In2AlGaAs3Sb [Pm] by MACE-MPA-0 (machine-learned potential) → polycrystalline longitudinal sound velocity 4.127 km s⁻¹, transverse acoustic velocity vT in polycrystalline form 2.175 km s⁻¹, elastic-constant Debye temperature TD 238.3 K
GaAl3Co4 [Im-3m] by DFT (PBE) → polycrystalline longitudinal sound velocity 6.774 km s⁻¹, transverse acoustic velocity vT in polycrystalline form 3.843 km s⁻¹, elastic-constant Debye temperature TD 560.7 K
zinc-blende InAs [F-43m] by DFT (PBEsol) (remark: doubtful: the k-mesh, or the interpolation on it, may be too coarse) → polycrystalline longitudinal sound velocity 3.806 km s⁻¹, transverse acoustic velocity vT in polycrystalline form 1.831 km s⁻¹, elastic-constant Debye temperature TD 201.2 K [observed: longitudinal speed of sound 4.2 km/s, transverse speed of sound 2.35 km/s, Debye temperature 248 K (cubic, 300 K)]
Ge3Sn2SiN8 [R-3m] by DFT (PBE) → polycrystalline longitudinal sound velocity 7.589 km s⁻¹, transverse acoustic velocity vT in polycrystalline form 4.426 km s⁻¹, elastic-constant Debye temperature TD 656.6 K
GaAlAg2Se4 [I-4] by DFT (PBEsol) → polycrystalline longitudinal sound velocity 3.988 km s⁻¹, transverse acoustic velocity vT in polycrystalline form 1.844 km s⁻¹, elastic-constant Debye temperature TD 213.8 K
diamond cubic elemental silicon [Fd-3m] by DFT (PBEsol) → polycrystalline longitudinal sound velocity 8.696 km s⁻¹, transverse acoustic velocity vT in polycrystalline form 5.139 km s⁻¹, elastic-constant Debye temperature TD 623.2 K [observed: longitudinal speed of sound 8430 m/s, transverse speed of sound 5.34 km/s, Debye temperature 647 K]
Mo3NbHf2N6 [P-62m] by DFT (PBEsol) → polycrystalline longitudinal sound velocity 7.470 km s⁻¹, transverse acoustic velocity vT in polycrystalline form 4.354 km s⁻¹, elastic-constant Debye temperature TD 655.5 K
Al [Fm-3m] by EAM (force field) → polycrystalline longitudinal sound velocity 6.734 km s⁻¹, transverse acoustic velocity vT in polycrystalline form 3.434 km s⁻¹, elastic-constant Debye temperature TD 451.0 K [observed: longitudinal speed of sound 6360 m/s (fcc, 293 K), transverse speed of sound 3080 m/s (mean value), Debye temperature 394 K (moderate-temperature value)]
InAl3O6 [R3] by DFT-LDA → polycrystalline longitudinal sound velocity 8.669 km s⁻¹, transverse acoustic velocity vT in polycrystalline form 4.864 km s⁻¹, elastic-constant Debye temperature TD 767.5 K
AgCu3Br4 [P-43m] by DFT (PBE) → polycrystalline longitudinal sound velocity 3.181 km s⁻¹, transverse acoustic velocity vT in polycrystalline form 1.353 km s⁻¹, elastic-constant Debye temperature TD 155.2 K
B4N2AsP [P1] by GFN1-xTB (tight binding) → polycrystalline longitudinal sound velocity 9.272 km s⁻¹, transverse acoustic velocity vT in polycrystalline form 5.120 km s⁻¹, elastic-constant Debye temperature TD 782.9 K
Cd3ZnTeSe3 [R3m] by DFT (PBE) → polycrystalline longitudinal sound velocity 3.520 km s⁻¹, transverse acoustic velocity vT in polycrystalline form 1.751 km s⁻¹, elastic-constant Debye temperature TD 189.0 K
zincblende mercury(II) selenide by PET-OMAD-S (machine-learned potential) → polycrystalline longitudinal sound velocity 2.910 km s⁻¹, transverse acoustic velocity vT in polycrystalline form 1.321 km s⁻¹, elastic-constant Debye temperature TD 144.6 K [observed: Debye temperature 151 K (from elastic constants, 10 MHz pulse-echo elastic constants)]
zinc-blende AlAs [F-43m] by DFT (PBEsol) → polycrystalline longitudinal sound velocity 5.820 km s⁻¹, transverse acoustic velocity vT in polycrystalline form 3.267 km s⁻¹, elastic-constant Debye temperature TD 380.8 K [observed: longitudinal speed of sound 5.7 km/s (approximate, derived from GaAs/AlAs superlattice line frequencies with elastic model, along growth axis, Raman folded acoustic phonons), Debye temperature 417 K (cubic, 300 K)]
RuZr2Sr3O9 [P-3m1] by DFT (PBEsol) → polycrystalline longitudinal sound velocity 7.111 km s⁻¹, transverse acoustic velocity vT in polycrystalline form 3.902 km s⁻¹, elastic-constant Debye temperature TD 547.0 K
Al10GaInN6P6 [P1] by SevenNet-0 (machine-learned potential) → polycrystalline longitudinal sound velocity 6.621 km s⁻¹, transverse acoustic velocity vT in polycrystalline form 3.339 km s⁻¹, elastic-constant Debye temperature TD 447.2 K
Hf2SnSiO8 [Imm2] by DFT (PBE) → polycrystalline longitudinal sound velocity 6.549 km s⁻¹, transverse acoustic velocity vT in polycrystalline form 3.533 km s⁻¹, elastic-constant Debye temperature TD 519.2 K
Ga3Al3P2As3Sb [Cm] by GFN1-xTB (tight binding) → polycrystalline longitudinal sound velocity 4.941 km s⁻¹, transverse acoustic velocity vT in polycrystalline form 2.619 km s⁻¹, elastic-constant Debye temperature TD 306.2 K
B1 zinc monoxide by r2SCAN meta-GGA → polycrystalline longitudinal sound velocity 6.486 km s⁻¹, transverse acoustic velocity vT in polycrystalline form 3.276 km s⁻¹, elastic-constant Debye temperature TD 512.5 K [observed: ZnO (P63mc): transverse speed of sound 2945 m/s, or 2.945 km/s (single crystal, thickness shear mode), Debye temperature 416 K; ZnO (zincite, P63mc): longitudinal speed of sound 6.4 km/s]
diamond-cubic germanium by DFT (PBEsol) (remark: doubtful) → polycrystalline longitudinal sound velocity 4.956 km s⁻¹, transverse acoustic velocity vT in polycrystalline form 2.970 km s⁻¹, elastic-constant Debye temperature TD 344.9 K [observed: longitudinal speed of sound 5.41 km/s, transverse speed of sound 3.26 km/s, Debye temperature 374 K]
In2Sc3YN6 [Pmmm] by DFT (PBEsol) → polycrystalline longitudinal sound velocity 7.604 km s⁻¹, transverse acoustic velocity vT in polycrystalline form 4.441 km s⁻¹, elastic-constant Debye temperature TD 636.4 K
GaIn4AsPSb3 [Cm] by PET-OMAD-S (machine-learned potential) → polycrystalline longitudinal sound velocity 3.748 km s⁻¹, transverse acoustic velocity vT in polycrystalline form 1.992 km s⁻¹, elastic-constant Debye temperature TD 213.3 K
InAl3P2AsSb [Pmm2] by DFT (PBEsol) → polycrystalline longitudinal sound velocity 5.460 km s⁻¹, transverse acoustic velocity vT in polycrystalline form 3.020 km s⁻¹, elastic-constant Debye temperature TD 346.2 K
Al3Ga3As2P4 [Cm] by SevenNet-l3i5 (machine-learned potential) → polycrystalline longitudinal sound velocity 5.840 km s⁻¹, transverse acoustic velocity vT in polycrystalline form 3.200 km s⁻¹, elastic-constant Debye temperature TD 381.3 K
Al4As3P [P-43m] by PET-OMat-S (machine-learned potential) → polycrystalline longitudinal sound velocity 6.159 km s⁻¹, transverse acoustic velocity vT in polycrystalline form 3.523 km s⁻¹, elastic-constant Debye temperature TD 410.7 K
Hg2CdZnS4 [P-42m] by DFT (PBE) → polycrystalline longitudinal sound velocity 3.724 km s⁻¹, transverse acoustic velocity vT in polycrystalline form 1.815 km s⁻¹, elastic-constant Debye temperature TD 208.0 K
GaIn2AlAs2Sb2 [Pmm2] by PET-MAD-S 1.6 (machine-learned potential) → polycrystalline longitudinal sound velocity 4.124 km s⁻¹, transverse acoustic velocity vT in polycrystalline form 2.284 km s⁻¹, elastic-constant Debye temperature TD 247.6 K
InGaTe5 [I-4] by DFT (PBEsol) → polycrystalline longitudinal sound velocity 2.665 km s⁻¹, transverse acoustic velocity vT in polycrystalline form 1.664 km s⁻¹, elastic-constant Debye temperature TD 172.5 K
HgZnCd2Te4 [Cm] by DFT (PBEsol) → polycrystalline longitudinal sound velocity 3.181 km s⁻¹, transverse acoustic velocity vT in polycrystalline form 1.580 km s⁻¹, elastic-constant Debye temperature TD 165.3 K
rock-salt YSb [Fm-3m] by DFT (PBE) → polycrystalline longitudinal sound velocity 4.302 km s⁻¹, transverse acoustic velocity vT in polycrystalline form 2.482 km s⁻¹, elastic-constant Debye temperature TD 264.5 K
Ga3InSb4 [P-43m] by PET-MAD-S 1.6 (machine-learned potential) → polycrystalline longitudinal sound velocity 3.802 km s⁻¹, transverse acoustic velocity vT in polycrystalline form 2.156 km s⁻¹, elastic-constant Debye temperature TD 228.6 K
Ga6In6AsP2Sb9 [P1] by PET-MAD-S 1.6+D3(BJ) (machine-learned potential) → polycrystalline longitudinal sound velocity 3.967 km s⁻¹, transverse acoustic velocity vT in polycrystalline form 2.211 km s⁻¹, elastic-constant Debye temperature TD 238.0 K